Calculated properties

Task: estimate the PET-OMat-S (machine-learned potential) result for orthorhombic TaZrSiGe [Pmn2<sub>1</sub>].
Answer: formation enthalpy -0.4 eV per atom

Q: What does PBEsol give for monoclinic ordered Na<sub>0.5</sub>Li<sub>0.5</sub>AsSe<sub>2</sub> [Cm]?
A: The formation enthalpy is -0.5 eV per atom.

Q: What does PBE give for orthorhombic SnSi<sub>2</sub>O<sub>6</sub> [C222]?
A: The formation enthalpy is -2.3 eV per atom.

Q: What does PET-OMat-S (machine-learned potential) give for hexagonal Fe<sub>2</sub>SbTe [P-6m2]?
A: The formation enthalpy is 0.1 eV per atom.

Q: What does PBEsol give for LaLuAl2O6 [R32]?
A: The formation enthalpy is -3.4 eV per atom.

Q: What does SevenNet-l3i5 (machine-learned potential) give for rhombohedral GaAlO<sub>3</sub> [R32]?
A: The formation enthalpy is -2.4 eV per atom.

Q: What does rev-vdW-DF2 give for hexagonal ReTiSe<sub>4</sub> [P-6m2]?
A: The formation enthalpy is -0.6 eV per atom.

Q: What does PBE+D3 give for orthorhombic MgCaAsI [Pmm2]?
A: The formation enthalpy is -1.0 eV per atom.

Task: estimate the PBEsol result for hexagonal InFe<sub>2</sub>Sb [P-6m2].
Answer: formation enthalpy 0.0 eV per atom

Q: What does RPBE give for monoclinic ordered Cd<sub>0.5</sub>Hg<sub>0.5</sub>Se<sub>0.25</sub>Te<sub>0.75</sub> [Cm]?
A: The formation enthalpy is -0.4 eV per atom.

Task: estimate the PBE result for orthorhombic SnPbS<sub>2</sub> [Imma] (remark: doubtful: it includes the strain energy of another functional's geometry).
Answer: formation enthalpy -0.5 eV per atom

When RuO2 (P42/mnm) is measured, the formation enthalpy is -305.1 kJ/mol (298 K, Kubaschewski thermochemical tables).
Task: estimate the PBEsol result for rutile ruthenium(IV) oxide (remark: doubtful: it includes the strain energy of another functional's geometry).
Answer: formation enthalpy -1.1 eV per atom